Calculated properties

Formula, Symmetry, System, expt., Functional, Remark, Computed band gap [eV]
Ca₃Tl₃SeS₂Cl₃, Cm, "ε_[100] = -1%, uniaxial", -, DD-r2SCANH, -, 3.9
V₄SnN₂Se, P-6m2, -, -, PBEsol+SOC, doubtful, 0.0
ZnIr2Sn2, P-3m1, on the lattice of MgIr2Sn2, -, r2SCAN+SOC, -, 0.0
Cd₃Hg₂STe₄, R3m, -, -, r2SCAN50+SOC, -, 2.4
Ga₃AlN₄, P-43m, "(001)-plane biaxial strain: +2.4%, cell clamped out of plane", "Al0.25Ga0.75N (alloy): optical gap = 4.2 eV (film, nanostructure, 10 K, approximate absorption edge, waveguide layer in GaN quantum dot heterostructure, photoluminescence excitation)", WC, -, 2.0
Ti₆HfNb₂In₃, Cmmm, "(001) biaxial strain, ε = +1.2%", -, rev-vdW-DF2, -, 0.0
Zn2C, P63/mmc, on the lattice of Al2C, -, PBEsol+D3(BJ), -, 0.0
La₂Se₃, C2/c, -, La2Se3 (I-43d): band gap = 2.3 eV, HSE06, -, 2.5
Al3BN2P2, Cm, on the lattice of Al3BN2As2, -, HSE06, -, 1.2
GeF₄, I-43m, -, -, DD-RSH-CAM, -, 14.0
Sr₃SiO, Imma, -, "Sr3SiO (Pnma): optical gap = 0.84 eV (from a Tauc plot for a direct gap, at room temperature, by diffuse reflectance, on a pressed powder)", revPBE0, -, 1.3
LiAgIn₂Se₃Te, P1, -, -, LDA, -, 0.6
Cs4Ca2Te3S, Cm, +1.5% shear strain between [001] and [010], -, TASK, -, 4.5
TaVGe2Si2, Amm2, -, -, mBEEF, -, 0.0
BeZn₂CdSeTe₃, Pm, at 8 GPa, -, r2SCAN, -, 1.6
Bi₂O₂Se, I4/mmm, -, -, DD-PBE0, -, 1.0